[GFN1-xTB (tight binding)] ordered InP0.4As0.6 (space group R3m): volume per atom = 27 Å³ per atom
[Stillinger-Weber (force field)] S1 Se8 Te1 Zn10 (space group Cm): volume per atom = 23 Å³ per atom
[DFT-PBE] In1 N4 Sc2 Y1 (space group Pmm2): volume per atom = 15 Å³ per atom
[DFT-PBEsol] MgS (magnesium monosulfide) (space group P63mc): volume per atom = 23 Å³ per atom [expt.: MgS (Fm-3m): volume 17.61 Å³/atom (diffraction)]
[GFN1-xTB (tight binding)] NbTiS4 (space group P-6m2): volume per atom = 16 Å³ per atom
[PW91] Ag2 In1 Sn1 (space group Cmmm): volume per atom = 22 Å³ per atom
[PET-OMAD-S (machine-learned potential)] Ge2 Hf1 Si2 Ti1 (space group C2): volume per atom = 16 Å³ per atom
[bond-order (force field)] wurtzite zinc telluride: volume per atom = 27 Å³ per atom [expt.: volume 27.59 Å³/atom (diffraction)]
[DFT-PBEsol] In3AlN4 (space group P3m1): volume per atom = 14 Å³ per atom
[MACE-MPA-0 (machine-learned potential)] Al2 Ru1 (space group I4/mmm): volume per atom = 14 Å³ per atom
[DFT-PBE] Ca1 Cu4 Li1 (space group Cmmm), (100)-plane biaxial strain: +1.5%: volume per atom = 17 Å³ per atom
[DFT-r2SCAN] chalcopyrite LiInTe2 (space group I-42d): volume per atom = 33 Å³ per atom
[DFT-r2SCAN] InNbO4 (indium orthoniobate) (space group Cmmm): volume per atom = 12 Å³ per atom [expt.: InNbO4 (P2/c): volume 11.96 Å³/atom (diffraction)]
[r²SCAN+D3(BJ)] PtTe2 (platinum ditelluride) (space group P-3m1), uniaxial strain ∥ [0001]: +2%: volume per atom = 25 Å³ per atom [expt.: unstrained PtTe2 (P-3m1): volume 24.43 Å³/atom (diffraction)]
[DFT-PBEsol] Al2 O5 Zn2 (space group P63/mmc): volume per atom = 10 Å³ per atom
[DFT-PBEsol] KLaSn2O6 (space group I-42m): volume per atom = 13 Å³ per atom